Calculated properties

rhombohedral BaTiO$_{3}$ by r2SCAN => work of adhesion W$_{ad}$ on Ag(001) (r2SCAN) 0.28 J/m²
Ti$_{3}$TaN (Pm-3m, cubic) by r2SCAN => theoretical density 7.79 g/cm3, energy relative to the most stable decomposition products 77 meV per atom, cohesion energy 6.16 eV/atom, density of states at the Fermi level 0.52 per eV per atom
silicon carbide (110) (F-43m) covered by barium sulfide (100) by r2SCAN+rVV10 with HSE06 band edges => valence band offset (BaS relative to SiC) -0.925 eV, conduction band offset (BaS relative to SiC) -0.0838 eV
W(110) on Sc2Si2O7(111) (thortveitite structure) by r2SCAN+rVV10 => interface distance d$_{int}$ 1.94 angstrom
ScAlO$_{3}$ (P6$_{3}$/mmc, hexagonal) by r2SCAN => mean atomic volume 10.3 Å^3/atom [expt.: ScAlO3 (Pnma): volume 9.30 Å³/atom (283 K, diffraction)]
In$_{2}$AsP(001) covered by tantalum by r2SCAN => interface energy -0.500 J/m²
pentaniobium trisilicide (101)/aluminum nitride (11-20) Schottky contact by r2SCAN+rVV10 with HSE06 band edges (remark: this method failed a lab check: a barrier's change between two metals on one substrate) => electron barrier height 2.66 eV, hole barrier height 2.99 eV
Si$_{0.6}$Al$_{0.4}$O$_{0.72}$N$_{0.72}$ on 4H-SiC by r2SCAN (remark: a learned potential made the glass) => gate insulator density ρ$_{ins}$ 2.56 g/cm3, optical permittivity of the dielectric 2.98
YCo$_{2}$B$_{2}$ (I4/mmm, tetragonal) by r2SCAN => theoretical density 6.46 g/cm3, energy relative to the most stable decomposition products -48 meV per atom, cohesion energy 5.72 eV/atom, density of states at the Fermi level 0.30 per eV per atom
F-43m AlAs(100) on P41212 SiO2(001), fit 2 by r2SCAN+rVV10 => shortest interatomic distance across the interface 1.71 angstrom
AlGaAs$_{2}$(110) covered by PdIn by r2SCAN => interface energy 0.884 J/m²
rhombohedral gallium oxide (0001) deposited on hexagonal cadmium sulfide (0001)A by r2SCAN+rVV10 => work per unit area to separate the interface into two free surfaces 1.33 J/m², shortest interatomic distance across the interface 2.31 angstrom, interfacial dipole shift 0.265 eV